Calculated properties

Formula, Symmetry, System, Method, Remark, Result, measured
AlAsSiSe, P3m1, +2% uniaxial strain parallel to [11-20], TASK, -, calculated smallest direct gap 2.589 eV, -
GdZn2Al2, I4/mmm, -, DFT-PBEsol, -, magnetic moment 1.41 μB per atom, -
GeSn4C, Cm, under 3 GPa pressure, DFT-HSE06, without LO-TO splitting, highest zone-center phonon 642 cm⁻¹, -
vanadium monoselenide, P63/mmc, -2% uniaxial strain parallel to [0001], DFT-HSE06, not the ground state, volume 19.2 Å³ per atom, unstrained VSe (P63/mmc): volume 16.59 Å³/atom (diffraction)
Sn3Ge3Pb2, R3m, -, DFT-HSE06, -, volume 31.9 Å³ per atom, -
In2AlP2Sb, P-3m1, -, DFT-r2SCAN, -, lattice constant a 3.817 Å; lattice constant c 10.21 Å; density 5.675 g/cm³; mean distance to the nearest neighbour 2.715 Å, -
GaB2P3, P3m1, +0.8% biaxial strain in the (0001) plane, WC, -, "energy relative to the unstrained cell 1.148 meV/atom; mean in-plane stress, positive in tension 1.930 GPa", -
wurtzite BP, P63mc, +0.75% biaxial strain in the (11-20) plane, DFT-PBEsol, -, lowest optical phonon at the zone centre (negative if imaginary) 211.2 cm⁻¹, -
LiZrRhSn, F-43m, -2.25% (001) biaxial strain, DFT (LDA), -, "energy relative to the unstrained cell 10.89 meV/atom; mean in-plane stress, positive in tension -4.864 GPa", -
Y2AgSi, Fm-3m, with the lattice vectors of La2AgSi, LDA+SOC, -, density of states within about 0.2 eV of the Fermi level 1.010 states/eV per atom; mean Fermi velocity 2.719 10⁵ m/s, -
AlInGaBSbAs3, Pm, -, DFT-r2SCAN, -, volume 23.0 Å³ per atom, -
RuRh2Pt, I-4m2, -, RPA@PBEsol, doubtful: it includes the strain energy of another functional's geometry, formation energy 0.00 eV per atom, -
Sc3CuAl3Si2, P-62m, -, DFT-HSE06, -, density of states within about 0.2 eV of the Fermi level 0.381 states/eV per atom, -
CsRbSn2F6, Amm2, -, DFT-HSE06, -, calculated smallest direct gap 3.882 eV, -
BaNiSn2, R-3m, -, DFT-r2SCAN, -, volume 27.1 Å³ per atom, -
WSTe, P-6m2, -, DFT (LDA), doubtful: the gap is so narrow that the bands may be crossed or inverted, calculated band gap 0.03 eV, -
ZrGeO4, I41/a, -0.8% biaxial strain in the (100) plane, PET-OMAD-S (machine-learned potential), -, lowest optical phonon at the zone centre (negative if imaginary) 159.8 cm⁻¹, -
NiAuIn, F-43m, -, optB88-vdW, -, lowest optical phonon at the zone centre (negative if imaginary) 120.6 cm⁻¹, -
MgTi5Al2, Cmmm, -, DFT-PBEsol, -, longitudinal speed of sound in a polycrystal 6.629 km/s; transverse speed of sound in a polycrystal 3.616 km/s; elastic Debye temperature 470.5 K, -
BeHF, I212121, -, mTASK, -, calculated band gap 11.31 eV, -
CaScB4, P6/mmm, -, rev-vdW-DF2, -, formation energy -0.56 eV per atom, -
NaInTe2, P-4m2, -, DFT-PBEsol, -, elastic constant C11 44.48 GPa; elastic constant C12 9.03 GPa; elastic constant C13 18.71 GPa; elastic constant C33 37.87 GPa; elastic constant C44 -0.36 GPa, -
Cu2InGaSe2Te2, C2, -1.5% (001) biaxial strain, DFT-r2SCAN, -, "energy relative to the unstrained cell 3.929 meV/atom; mean in-plane stress, positive in tension -1.633 GPa", -
TiSnO4, Pmma, (2+2) SL, DFT-HSE06, -, calculated band gap 3.62 eV, -